Task: estimate the r2SCAN meta-GGA result for Lu3Ti2Pt3 in P63/mcm (species: H2 O2).
Answer: −ΔE_rxn for H2 uptake 1.84 eV per molecule, first-step gravimetric H2 capacity 0.11 %, −ΔE_rxn for O2 uptake 12.28 eV per molecule and first-step gravimetric O2 capacity 1.3 %

Q: What does r²SCAN+rVV10 give for KLi4Ti4Ga6 in P4/mmm (no spin)?
A: The theoretical density is 3.94 g/cm3, the cohesive energy (E_coh) is 3.38 eV atom⁻¹ and the total DOS at the Fermi energy is 0.486 per eV per atom.

Task: estimate the r2SCAN meta-GGA result for Al7CrTa16O48 in Cmmm.
Answer: magnetic moment per atom 0.0 μB/atom

Task: estimate the r²SCAN+rVV10 result for 4H-SnS2 in P63mc.
Answer: V/N 23 Å3/atom

Task: estimate the HSE06 hybrid DFT result for CaCu2O4 (calcium copper oxide) in I41/a.
Answer: computed direct gap E_g^dir 2.31 eV

Task: estimate the r2SCAN meta-GGA result for the (0001) surface plane of CaBi4Si3O13 in P63.
Answer: surface energy 0.9 J m⁻²

Task: estimate the r2SCAN meta-GGA result for a neutral N vacancy in Mn4AlN5 in R-3m.
Answer: net magnetic moment of the vacancy supercell relative to the pristine supercell 0.14 μ_B

Q: What does r²SCAN+rVV10 give for the (10-3) surface plane of RhAs11S12Br12 in P1?
A: The surface energy is 0.2 J m⁻².

Q: What does r2SCAN meta-GGA give for the (201) surface plane of Li6Ca3MgP2N8 in Pm?
A: The surface energy is 1.1 J m⁻².

Task: estimate the r2SCAN meta-GGA result for La2Pt6Ga intermetallic in C2/m.
Answer: theoretical density 14.63 g/cm3, energy relative to competing phases 15 meV per atom, cohesive energy (E_coh) 6.01 eV atom⁻¹ and total DOS at the Fermi energy 0.39 per eV per atom

Task: estimate the r2SCAN meta-GGA result for ilmenite cadmium titanium oxide.
Answer: theoretical density 5.85 g/cm3, energy relative to competing phases -27 meV per atom and cohesive energy (E_coh) 5.40 eV atom⁻¹
Experiment gives it a density of 5.8 g/cm³ (ilmenite).

Task: estimate the r²SCAN+rVV10 result for the (0001) surface of ScTe2 in P-3m1.
Answer: work function Φ 6.0 eV

Task: estimate the r²SCANh result for MoGa6Al7Sb6As7O in P1.
Answer: computed bandgap 0.7 eV

Q: What does r2SCAN meta-GGA give for SrBON in P21/c?
A: The V/N is 13 Å3/atom.
Measurements on it find a volume of 12.76 Å³/atom (diffraction).

Q: What does r2SCAN meta-GGA give for the (100) surface plane of Na6Sn2(BO3)4(SO4) in Fd-3?
A: The surface energy is 1.3 J m⁻².

Q: What does r2SCAN meta-GGA give for VMnCo2 intermetallic in Fm-3m?
A: The formation energy per atom is -0.2 eV atom⁻¹.